Calculated properties

At the SevenNet-0 (machine-learned potential) level, a (010)-oriented surface of ordered Mg₀.₅Zn₀.₅O in Cm, monoclinic (6.5 Å film) shows a specific surface energy of 1.12 J m-2. At the r2SCAN level, In2PSb in P3m1 shows a cell volume per atom of 30.3 Å³ per atom. At the SCAN level, the (100) surface of TiMo in Cmmm (10.9 Å film) shows a theoretical band gap of 0.00 eV. According to HSE03, rutile hafnia in P4₂/mnm, tetragonal has a theoretical direct gap E_g,dir of 5.258 eV. As measured, HfO2 (monoclinic, P21/c) has a smallest direct gap of 5.61 eV (powder, 300 K, diffuse reflectance). At the MACE-MPA-0 (machine-learned potential) level, HfSiN2O in Cc shows a cell volume per atom of 15.2 Å³ per atom. At the PBEsol level, Mg2Be4PN3 in Cm shows a crystallographic density D_x of 2.767 g/cm³, a mean distance to the closest neighbouring atom of 1.864 Å, a unit-cell edge length a of 12.12 Å, a length of lattice vector b of 3.082 Å, a cell parameter along the c axis of 5.639 Å and a β (conventional cell) of 116.1 degrees. According to HSEsol, a (11-20)-oriented surface of ordered GaP₀.₄As₀.₆ in R3m, rhombohedral (7.9 Å film) has a conduction band minimum below the vacuum level of 3.92 eV. According to PBEsol, thallium arsenic selenide in R3m, rhombohedral has an enthalpy of formation of -0.26 eV/atom. According to AM05, CoNiSi4 in P4/mmm has a DOS within ~0.4 eV of E_F of 0.200 states/eV per atom. At the HSE06@PBE level, LaAs₃O₉ in C222₁, orthorhombic shows a theoretical largest energy gap near the Fermi level of 4.803 eV and a theoretical electronic gap between occupied and empty levels of 4.803 eV. According to HSE06@PBE, a 2D slab of 3R-molybdenum diselenide in R3m, rhombohedral (3 layers) has a theoretical direct gap E_g,dir of 2.016 eV. As measured, bulk MoSe2 (2H, P63/mmc) has a smallest direct gap of 1.6 eV. According to LDA, a (100)-oriented surface of titanium orthosilicate in Cmmm, orthorhombic (12.6 Å film) has an IP of 7.89 eV. At the r2SCAN level, a neutral Ge-on-Pb antisite (next to 1 Ge and 3 Si) in Pb3Ge2Si in P3m1 (24-atom cell) shows a DOS within ~0.4 eV of E_F of 0.152 states/eV per atom. According to PBE, the (100) surface of LaTi2TaO8 in I-4m2 (3.5 Å film) has a specific surface energy of 0.56 J m-2. According to PBE0, the (010) surface of BaH2 in Pnma (10.3 Å film) has a conduction band minimum below the vacuum level of 0.52 eV. At the PBE level, SnHfSiGeO₈ in Imm2, orthorhombic shows a crystallographic density D_x of 6.741 g/cm³, a mean distance to the closest neighbouring atom of 1.888 Å, a mean bond length at the Sn site for 6-fold coordination of 2.074 Å and a mean bond length at the Hf site for 6-fold coordination of 2.074 Å.